DFT results

compound	symmetry	system	functional	remark	result	measured
Na3As	P63/mmc, hexagonal	-	GGA-PBE	-	cell volume per atom 25.4 Å³ per atom	volume = 25.17 Å³/atom (diffraction)
P2Se3	P21/c	-	PBE+D3(BJ)	-	frequency of the lowest Γ-point optical mode (negative values denote imaginary frequencies) 19.48 cm-1; one-third of the trace of the high-frequency dielectric tensor 10.60; static refractive index n(0) averaged over directions 3.255	-
AlYO3	P63/mmc, hexagonal	constrained to the InAlO3 lattice	GGA-PBE	-	reciprocal of the direction-averaged inverse hole effective mass 1.286 m_0	-
TiBiO3	Pm-3m	-	GGA-PBEsol	-	density of states within about 0.2 eV of the Fermi energy 0.478 states/eV per atom; GH 47.06 GPa; polycrystalline Young's modulus (Hill) 130.6 GPa; C11 308.2 GPa; C12 136.7 GPa; C44 30.75 GPa	-
zinc-blende BP	-	+2.25% biaxial (001) strain at constant perpendicular cell length	HSE	-	calculated minimum vertical band gap 4.037 eV	BP (F-43m): smallest direct gap = 4.25 eV (film, photo- and electroreflectance)
ordered Mg2Sn0.5Si0.5O4	P2/m, monoclinic	at 6 GPa	GGA-PBE	-	cell length a 5.075 Å; cell length b 2.943 Å; lattice constant c 9.243 Å; calculated density 4.481 g/cc; mean NN distance 1.939 Å; smallest first-neighbour distance of magnesium 1.964 Å	-
cubic TaKO3	-	-2% equibiaxial strain in (001)	GGA-PBE	doubtful	reciprocal of the direction-averaged inverse hole effective mass 1.482 m_0	-
ScBi2AlO6	R3	+3% biaxial strain in the (0001) plane	GGA-PBEsol	doubtful	reciprocal of the direction-averaged inverse hole effective mass 2.180 m_0	-
GaSe	-	2D slab, both in-plane lattice constants changed by +1%	revPBE	-	EA 3.65 eV	-
Mg2HgSeTe2	P3m1, trigonal	-1.2% equibiaxial strain in (0001)	GW (G0W0@PBE)	-	calculated electronic band gap 0.89 eV	-
Ca5Ga2As6	Pbam	at 0.5 GPa	r²SCAN	-	cell volume per atom 23.8 Å³ per atom	Ca5Ga2As6 (Pbam) at ambient pressure: volume = 23.90 Å³/atom (diffraction)
ordered Cs0.5Li1.5O	P-3m1, trigonal	-	SevenNet-l3i5 (machine-learned potential)	-	C11 17.26 GPa; C12 17.59 GPa; C13 8.78 GPa; C33 11.27 GPa; C44 4.79 GPa	-
TaPb2YO6	Amm2, orthorhombic	under uniaxial strain of +3% in the [010] direction	GGA-PBE	-	calculated electronic band gap 2.84 eV	-
ScSr2SbO6	I4/m, tetragonal	constrained to the Sr2GaSbO6 lattice	GGA-PBE	doubtful	reciprocal of the direction-averaged inverse hole effective mass 2.041 m_0	-
AlGa2BAs4	Pm, monoclinic	-	GGA-PBEsol	-	mean radius of the first coordination shell around the arsenic site 2.331 Å	-
NbVC	P3m1	+4.5% biaxial strain in the (11-20) plane	MACE-MPA-0 (machine-learned potential)	-	cell volume per atom 13.3 Å³ per atom	-
ZrO2	P42/nmc, tetragonal	shear strain of +4.5% between the [001] and [100] directions	GGA-PBE	-	calculated minimum vertical band gap 4.138 eV	ZrO2 (tetragonal, P42/nmc): smallest direct gap = 5.87 eV (film, nanostructure, 5 nm layers in Al2O3 nanolaminate, Al2O3 absorption subtracted, optical transmission and reflection)
InGa4AlP6	R3	+2% biaxial strain in the (0001) plane, other dimensions held	r²SCAN+D3(BJ)	-	total energy per atom referenced to zero strain 10.63 meV atom⁻¹; mean in-plane normal stress in the tension-positive convention 3.936 GPa	-
tetragonal TlSe	I4/mcm, tetragonal	-	r²SCAN	without LO-TO splitting	highest phonon wavenumber at q = 0 (without LO–TO splitting) 194 cm-1	-
ordered Hg0.5Zn0.5Te	P3m1, trigonal	-	PBE0	-	calculated minimum vertical band gap 1.269 eV	-
Nb	-	-	GGA-PBE	-	cell volume per atom 18.1 Å³ per atom	volume = 18.56 Å³/atom (diffraction)
ordered SnPbS1.5Te0.5	-	2D slab	rev-vdW-DF2	-	enthalpy of formation -0.44 eV/atom	-
ordered Ga0.5Al0.5P0.5Sb0.5	Pmm2, orthorhombic	-	GGA-PBEsol	doubtful: the gap is so narrow that the bands may be inverted	effective mass of electrons 0.15 m_0	-
VTiSi4	Amm2, orthorhombic	under uniaxial strain of -1.5% in the [001] direction	PET-OMat-S (machine-learned potential)	-	cell volume per atom 13.6 Å³ per atom	-
Ti2ZrBa3Se9	P4mm, tetragonal	-2.4% equibiaxial strain in (100)	SevenNet-0 (machine-learned potential)	-	cell volume per atom 27.4 Å³ per atom	-
TiBaO3	Amm2, orthorhombic	-	RPBE	-	cell volume per atom 14.0 Å³ per atom	volume = 12.85 Å³/atom (diffraction)
ordered Sc0.8In0.2N	C2/m, monoclinic	under uniaxial strain of -1% in the [010] direction	GGA-PBE	-	calculated electronic band gap 0.70 eV	-
ordered CdTe0.25S0.75	P-43m, cubic	under uniaxial strain of +1.6% in the [111] direction	GGA-PBEsol	-	effective mass of electrons 0.08 m_0	-
Gd2SeTe	R-3m	-	SevenNet-l3i5 (machine-learned potential)	-	frequency of the lowest Γ-point optical mode (negative values denote imaginary frequencies) 77.67 cm-1	-
ordered ZnS0.5Se0.5	P3m1, trigonal	-	Stillinger-Weber (force field)	-	cell volume per atom 21.4 Å³ per atom	-
ordered Zr0.125Ti0.875Si	Pmmm, orthorhombic	-	GGA-PBEsol	-	density of states within about 0.4 eV of the Fermi energy 0.591 states/eV per atom	-
RbOH	Cmcm, orthorhombic	-	GGA-PBE	doubtful	reciprocal of the direction-averaged inverse hole effective mass 2.103 m_0	-